Computed values

| Formula | Space group | System | Method | Remark | Result | lab value |
|---|---|---|---|---|---|---|
| La2NiSnO6 | P21/c | spins alternating (001) planes | vdW-DF-C09 | doubtful: it includes the strain energy of another functional's geometry | energy with respect to the ferromagnetically initialized state -17.31 meV per Ni atom | - |
| Ni₂BiScO₆ | C2, no. 5 | - | PBE+U | - | maximum site-projected spin moment 1.770 μB | - |
| CSi2 | Imm2 | - | SevenNet-l3i5 (machine-learned potential) | - | volume 13 A^3/atom | - |
| PbO-type FeTe | - | - | DFT-LDA | - | volume 21 A^3/atom | FeTe (P63/mmc): volume = 17.67 Å³/atom (diffraction) |
| Sr2HfPbO6 | I4/m | - | DFT-LDA | doubtful | direction-averaged hole mass m_h (harmonic mean) 1.324 m₀ | - |
| VOCl | - | 2D sheet | r²SCAN | - | maximum site-projected spin moment 1.529 μB | - |
| HfWO5 | Amm2 | - | r²SCAN+rVV10 | doubtful: the gap is so narrow that the bands may be crossed or inverted | theoretical direct gap E_g,dir 0.252 eV | - |
| Co₂LaC₂ | I4/mmm, no. 139 | - | GGA-PBE | doubtful: it includes the strain energy of another functional's geometry | E_f -0.2 eV per atom | - |
| Li9Si4 | P63/mmc | on the lattice of Li9Ge4 | r²SCAN | - | average DOS within approximately ±0.4 eV of the Fermi level 0.206 states/eV per atom | - |
| 1T-HfS2 | P-3m1 | +2.25% shear strain between [1-100] and [0001] | HSE06@PBE | - | theoretical direct gap E_g,dir 2.780 eV | - |
| MnInO₃ | P6₃/mmc, no. 194 | using the InCoO₃ cell parameters | GGA-PBE | - | net magnetization 0.7 μ_B/atom | - |
| Hf5C2N3 | R-3m | +2.4% biaxial strain in the (0001) plane, other dimensions held | GGA-PBE | - | average nearest-neighbor distance 2.311 Å; min. Hf–1NN distance 2.295 Å; maximum distance from Hf to its first-shell neighbors 2.370 Å | - |